DFT results

HSE06 run on rhombohedral Ag6RuF12 (No. 148) finished: calculated direct gap E_g^dir = 0.20 eV
HSE06 run on monoclinic C12H10N4O6 (No. 15) finished: calculated direct gap E_g^dir = 2.87 eV, calculated E_g^SOC = 2.87 eV
r2SCAN+rVV10 run on triclinic KGaTe3 (No. 1) finished: calculated direct gap E_g^dir = 1.62 eV, calculated E_g^SOC = 1.41 eV
HSE06 run on rhombohedral Ca2PI (No. 166) finished: calculated direct gap E_g^dir = 2.68 eV, calculated E_g^SOC = 2.31 eV, calculated minimum vertical band gap in the presence of SOC = 2.68 eV
HSE06 run on Na6O(SeO4)2 (Fm-3m) finished: calculated direct gap E_g^dir = 3.31 eV, calculated E_g^SOC = 3.30 eV
HSE06 run on tetragonal YbYV2O8 (No. 119) finished: calculated direct gap E_g^dir = 4.49 eV
HSE06 run on monoclinic C4H14N12O2 (No. 14) finished: calculated direct gap E_g^dir = 3.92 eV, calculated E_g^SOC = 3.82 eV
HSE06 run on trigonal AlSiCN (No. 156) finished: calculated direct gap E_g^dir = 5.37 eV, calculated E_g^SOC = 4.41 eV
HSE06 run on orthorhombic BaHgSnS4 (No. 40) finished: calculated direct gap E_g^dir = 2.94 eV, calculated E_g^SOC = 2.91 eV, calculated minimum vertical band gap in the presence of SOC = 2.93 eV; vs experimental value: band gap 2.77 eV (powder)
r2SCAN run on monoclinic Ba2(O2)F2 (No. 12) finished: calculated direct gap E_g^dir = 3.46 eV
HSE06 run on rhombohedral CsReF6 (No. 148) finished: calculated direct gap E_g^dir = 2.01 eV
r2SCAN+rVV10 run on monoclinic C4H6N4O (No. 14) finished: calculated direct gap E_g^dir = 4.13 eV